Ca$_2$PI (space group R$\bar{3}$m) by GGA-PBEsol => a 4.248 Å, c 21.99 Å, mass per unit volume 3.451 g/cc, average nearest-neighbor distance 2.953 Å [observed: a = 4.31, c = 22.19 Å (diffraction)]
rhombohedral LaFeO$_3$ (space group R$\bar{3}$c), biaxial ε$_∥$ = -1.2%, (0001) plane by GGA-PBEsol (remark: doubtful; without LO-TO splitting) => ω$_{max}$(Γ) 613 cm^-1 [observed: LaFeO3 (Pnma): highest zone-centre phonon = 642 cm⁻¹ (at 80 K, by Raman scattering, on a powder)]
In$_3$AlN$_3$Sb (space group P3m1) by HISS (remark: without LO-TO splitting) => ω$_{max}$(Γ) 733 cm^-1
full-Heusler TiFe2Ge (space group Fm-3m), on the lattice of TiFe2Si by PET-OMat-S (machine-learned potential) => minimum optical phonon frequency ω$_{min}$ at the Γ point (imaginary modes negative) 258.8 cm^-1
infinite-layer SrCuO$_2$, +3.6% strain along the [110] axis, no transverse cell relaxation by r²SCAN => theoretical E$_{gap}$ 0.00 eV [observed: unstrained SrCuO2 (Cmcm): band gap = 1.42 eV (single crystal, 300 K, polarized absorption)]
TiPdNiIn (space group F$\bar{4}$3m) by MACE-MPA-0 (machine-learned potential) => longitudinal acoustic velocity (polycrystalline average) 4.354 km s⁻¹, isotropic aggregate V$_S$ 1.694 km s⁻¹, θ$_D$ from the mean sound velocity 228.3 K
Sc$_2$InN$_3$ (space group I4/mmm), biaxial ε$_∥$ = +0.75%, (001) plane by PET-MAD-S 1.6 (machine-learned potential) => volume 11.9 Å3/atom
chalcopyrite MgSiP$_2$, in the CdSiP$_2$ lattice by GGA-PBEsol => minimum optical phonon frequency ω$_{min}$ at the Γ point (imaginary modes negative) 113.1 cm^-1
AlTlBi$_2$ (space group I$\bar{4}$2d) by r²SCAN => minimum optical phonon frequency ω$_{min}$ at the Γ point (imaginary modes negative) 16.56 cm^-1
AlB2-type VB$_2$ (space group P6/mmm) by PBEsol+SOC => theoretical E$_{gap}$ 0.00 eV [observed: band gap = 0 eV (a metal, no gap)]
SrCaHgGe (space group I$\bar{4}$m2) by MS-B86bl => volume 28.1 Å3/atom
CdHg$_2$ZnS$_4$ (space group P3m1) by MS-PBEl (remark: doubtful: it includes the strain energy of another functional's geometry) => formation energy from the elements -0.34 eV/atom
La$_2$PtRhP$_2$ (space group P$\bar{6}$m2) by GGA-PBEsol => bulk modulus 127 GPa
Cd$_5$SSe$_3$Te (space group R3m), at 2 GPa by GGA-PBEsol => volume 27.5 Å3/atom
LiBa$_2$CuP$_2$ (space group P$\bar{6}$m2) by GGA-PBEsol => stiffness matrix element C33 89.21 GPa, stiffness matrix element C44 35.77 GPa, VRH Poisson's ratio 0.228, longitudinal acoustic velocity (polycrystalline average) 4.573 km s⁻¹, isotropic aggregate V$_S$ 2.715 km s⁻¹, θ$_D$ from the mean sound velocity 312.9 K
Mn (space group R$\bar{3}$m), under biaxial strain of +2% in the (0001) plane, other dimensions fixed by DFT-LDA => near-Fermi-level density of states (DOS, window half-width ≈ 0.2 eV) 1.456 states/eV per atom, ⟨v$_F$⟩ 2.884 10⁵ m/s, strain-induced change in total energy 18.73 meV/atom, average in-plane stress (tensile positive) 14.19 GPa
PtCu$_2$ (space group Cmcm) by GGA-PBEsol => minimum optical phonon frequency ω$_{min}$ at the Γ point (imaginary modes negative) 101.0 cm^-1
Zr$_2$Ni$_2$GeSi (space group P4mm) by MACE-MPA-0 (machine-learned potential) => formation energy from the elements -0.85 eV/atom
K$_3$NaZn$_2$Se$_4$ (space group Cm) by DFT-LDA => electron effective mass m* 0.21 mₑ
ZrHfAlC (space group P$\bar{3}$m1) by BEEF-vdW => volume 17.0 Å3/atom
TeBiBr (space group P3m1) by PBE0 => theoretical E$_{gap}$ 2.44 eV [observed: band gap = 0.6 eV (polar trigonal layered, optical spectroscopy)]
CdHg$_4$SeTe$_4$ (space group R3m) by SevenNet-l3i5 (machine-learned potential) => minimum optical phonon frequency ω$_{min}$ at the Γ point (imaginary modes negative) 15.99 cm^-1
Mo2AuC (space group R3m) by rev-vdW-DF2 => near-Fermi-level density of states (DOS, window half-width ≈ 0.2 eV) 0.787 states/eV per atom, ⟨v$_F$⟩ 3.185 10⁵ m/s
Tl$_2$ZnF$_4$ (space group I4/mmm) by GGA-PBEsol (remark: doubtful: two programs disagree under PBEsol) => static ε$_r$ 41.0
Na$_3$AgO$_2$ (space group Ibam) by HSE => theoretical direct band gap 2.476 eV
SrCu$_2$ (space group I4$_1$/amd) by GGA-PBEsol => bulk modulus 54 GPa
BeZn$_3$S$_2$Se$_2$ (space group Pm) by GGA-PBEsol => isotropic aggregate V$_S$ 2.758 km s⁻¹, θ$_D$ from the mean sound velocity 341.2 K
LaSeO$_3$H (space group P2$_1$/m), in the LaSeO$_3$F lattice by r²SCAN (remark: without LO-TO splitting) => ω$_{max}$(Γ) 1086 cm^-1
In$_3$CuCl$_4$ (space group I$\bar{4}$2m) by AM05 (remark: doubtful: it includes the strain energy of another functional's geometry) => formation energy from the elements -0.55 eV/atom
CsRbLi$_2$Zn$_2$O$_4$ (space group C222), under uniaxial strain of +1% in the [001] direction by GGA-PBEsol => static ε$_r$ 15.7
VIr$_2$Zn (space group P4/mmm), at 2 GPa by r²SCAN (remark: without LO-TO splitting) => ω$_{max}$(Γ) 303 cm^-1
Hf$_3$Zn$_2$Ga (space group P4/mmm) by LAK => near-Fermi-level density of states (DOS, window half-width ≈ 0.2 eV) 0.523 states/eV per atom